Calculated properties

compound  symmetry  system  method  remark  result  observed
rocksalt GaN  No. 225  -  PET-OMat-S (machine-learned potential)  doubtful: it includes the strain energy of another functional's geometry  formation energy -0.04 eV per atom  GaN (P63mc): formation enthalpy -37.7 kcal/mol (N2 equilibrium pressure)
WMoS3Se  P3m1  -4.5% biaxial strain in the (0001) plane  PBE+D3(BJ)  without LO-TO splitting  highest optical phonon frequency at Γ 479 cm⁻¹  -
Ba2TiNbO6  P4/mmm  -  DFT-PBE  -  N(E) within ~0.2 eV of E$_{F}$ 0.216 states/eV per atom  -
YCuSe2  P21/c  +3% biaxial strain in the (100) plane  DFT-PBEsol  -  longest Se–X distance (X = first-shell neighbor) 2.627 Å; ε$_{zz}$ (z normal to the (100) plane) -3.301 %  -
ordered W$_{0.5}$Mo$_{0.5}$S$_{2}$  No. 160  +2% biaxial strain parallel to (0001)  PBE+D3(BJ)  -  conduction-band effective mass 0.63 m₀  -
orthorhombic ZnSiN$_{2}$  -  uniaxial strain ∥ [100]: +1.5%, transverse dimensions constant  r2SCAN+rVV10  -  conduction-band effective mass 0.33 m₀  -
CSi9  Cm  -2.4% uniaxial strain along [001]  DFT (r2SCAN)  -  unit-cell parameter a 12.21 Å; lattice constant b 3.702 Å; unit-cell edge length c 8.852 Å; theoretical density 2.509 g cm⁻³; mean nearest-neighbor separation 2.166 Å; min. Si–1NN distance 1.903 Å  -
ordered Sn$_{0.25}$Ge$_{0.75}$Te  No. 65  -  DFT-PBE  -  theoretical density 6.159 g cm⁻³; mean nearest-neighbor separation 3.020 Å; unit-cell parameter a 8.651 Å; lattice constant b 12.23 Å; unit-cell edge length c 4.318 Å; average distance from the Te site to its 6 nearest neighbors 3.057 Å  -
ordered Ta$_{0.5}$Nb$_{0.5}$N  No. 44  -  PW91  -  conduction-band effective mass 0.48 m₀  -
Ni$_{3}$Cu  No. 65  -  DFT (r2SCAN)  doubtful: it includes the strain energy of another functional's geometry  formation energy 0.04 eV per atom  -
HfRuSi  No. 216  lattice fixed to that of VRuSi  DFT-PBE  -  N(E) within ~0.2 eV of E$_{F}$ 1.177 states/eV per atom; mean carrier speed at the Fermi energy 3.302 10⁵ m/s  -
zinc-blende InAs  F-43m  +2% biaxial strain in the (001) plane, other dimensions held  r2SCAN+D4  -  energy relative to the unstrained structure 8.235 meV/atom; average in-plane stress (σ$_{xx}$ + σ$_{yy}$)/2 (tensile > 0) 2.330 GPa  -
Au$_{2}$HgSiTe$_{4}$  No. 121  -  DFT-PBEsol  -  theoretical density 7.712 g cm⁻³; mean nearest-neighbor separation 2.638 Å; unit-cell parameter a 6.321 Å; unit-cell edge length c 12.21 Å; average distance from the Au site to its 4 nearest neighbors 2.704 Å  -
CoPtSi$_{4}$  No. 166  -  MACE-MPA-0 (machine-learned potential)  -  volume per atom 14.6 Å³/atom  -
BiInSe$_{3}$  -  two-dimensional (2D) nanosheet  MACE-MPA-0 (machine-learned potential)  -  lowest ω$_{opt}$(Γ) (< 0 if imaginary) 18.72 cm⁻¹  -
HgTi$_{3}$  No. 221  -  DFT (LDA)  -  volume per atom 16.4 Å³/atom  volume 18.07 Å³/atom (diffraction)